| Crystal | Space group | Case | Method | Result | lab value |
|---|---|---|---|---|---|
| Ti4CSb2P | #164 | - | HSE06 hybrid DFT | density of states within about 0.2 eV of the Fermi level 0.482 states/eV per atom | - |
| Pt2InSn | #123 | using the Rh2InSn cell parameters | HSE06 hybrid DFT | density of states within about 0.2 eV of the Fermi level 0.256 states/eV per atom; mean Fermi velocity 10.10 10⁵ m/s | - |
| Nb2CrZn | #123 | - | r2SCAN meta-GGA | density of states within about 0.2 eV of the Fermi level 0.440 states/eV per atom | - |
| HfRuCoAl | #216 | - | DFT-LDA | density of states within about 0.2 eV of the Fermi level 0.124 states/eV per atom; shear modulus (Hill average) 107.5 GPa; Young's modulus (Hill average) 276.9 GPa; elastic constant C11 367.6 GPa; elastic constant C12 141.5 GPa; elastic constant C44 104.0 GPa | - |
| TiPtAl5 | P4/mmm | - | HSE06 hybrid DFT | density of states within about 0.2 eV of the Fermi level 0.314 states/eV per atom | - |
| Pd3MoSe5 | #146 | - | optB88-vdW | density of states within about 0.2 eV of the Fermi level 0.532 states/eV per atom | - |
| Fe2AlB2 | Cmmm | - | r2SCAN+rVV10 | density of states within about 0.2 eV of the Fermi level 0.141 states/eV per atom; spin polarisation near the Fermi level 64.68 %; largest spin moment on one atom 1.602 μB | ordered moment = 1.4 μB (orthorhombic AlFe2B2 type, for Fe, neutron powder diffraction) |
| RuPt | #123 | +3.6% shear, axes [100] and [001] | HSE06 hybrid DFT | density of states within about 0.2 eV of the Fermi level 1.076 states/eV per atom; mean Fermi velocity 5.574 10⁵ m/s; energy relative to the unstrained cell 11.85 meV/atom; shear stress 7.488 GPa | - |
| Ba3Ca | I4/mmm | on the lattice of Ba3Sr | DFT (PBEsol) | density of states within about 0.2 eV of the Fermi level 1.806 states/eV per atom; mean Fermi velocity 2.074 10⁵ m/s; Drude plasma energy (mean over directions) 1.948 eV; Drude plasma energy (in the basal plane) 1.943 eV; Drude plasma energy (along c) 1.958 eV; resistivity times mean free path, ρλ (mean over directions) 33.26 10⁻¹⁶ Ω m² | - |
| Sr2AgZn | #225 | - | r2SCAN-L | density of states within about 0.2 eV of the Fermi level 0.866 states/eV per atom; mean Fermi velocity 5.028 10⁵ m/s | - |
| ordered GeS1.5Te0.5 | #156 | - | DFT-LDA | density of states within about 0.2 eV of the Fermi level 0.364 states/eV per atom | - |
| In3AlN2As2 | #8 | - | HSE06 hybrid DFT | density of states within about 0.2 eV of the Fermi level 0.018 states/eV per atom | - |
| Ag2CuSiSSe3 | Cm | - | HSE06 hybrid DFT | density of states within about 0.2 eV of the Fermi level 0.453 states/eV per atom | - |
| Ge6SiC | P3m1 | - | GFN1-xTB (tight binding) | density of states within about 0.2 eV of the Fermi level 0.129 states/eV per atom | - |
| IrSnTe4 | #12 | - | mBEEF | density of states within about 0.2 eV of the Fermi level 0.452 states/eV per atom | - |
| LaWO4 | Cmmm | on the lattice of ScWO4 | DFT (PBEsol) | density of states within about 0.2 eV of the Fermi level 0.275 states/eV per atom | - |
| WRuAg2 | I-4m2 | - | TASK | density of states within about 0.2 eV of the Fermi level 0.562 states/eV per atom; mean Fermi velocity 3.032 10⁵ m/s | - |
| Nb3Pd2 | I4/mmm | +3% biaxial strain in the (001) plane | DFT (PBEsol) | density of states within about 0.2 eV of the Fermi level 0.883 states/eV per atom; energy relative to the unstrained cell 30.68 meV/atom; mean in-plane stress, positive in tension 9.429 GPa | - |
| CoPd5 | P-62m | - | LDA (VWN) | density of states within about 0.2 eV of the Fermi level 1.421 states/eV per atom; spin polarisation near the Fermi level -69.40 %; largest spin moment on one atom 2.167 μB | - |
| CaScNi2Al4 | Amm2 | on the lattice of YScNi2Al4 | r2SCAN-L | density of states within about 0.2 eV of the Fermi level 0.506 states/eV per atom | - |
| Ca3AuN | #221 | uniaxial [001] strain of -2.4% | r2SCAN+SOC | density of states within about 0.2 eV of the Fermi level 0.397 states/eV per atom; energy relative to the unstrained cell 4.599 meV/atom; uniaxial stress, positive in tension -2.848 GPa | - |
| Hf2SnSe4Te2 | #156 | - | r2SCAN meta-GGA | density of states within about 0.2 eV of the Fermi level 0.141 states/eV per atom | - |
| Ba2Zn2SiGe | #187 | - | HSE06 hybrid DFT | density of states within about 0.2 eV of the Fermi level 0.167 states/eV per atom | - |
| Co3PtSi4 | R3 | on the lattice of Co3NiSi4 | HSEsol | density of states within about 0.2 eV of the Fermi level 0.295 states/eV per atom | - |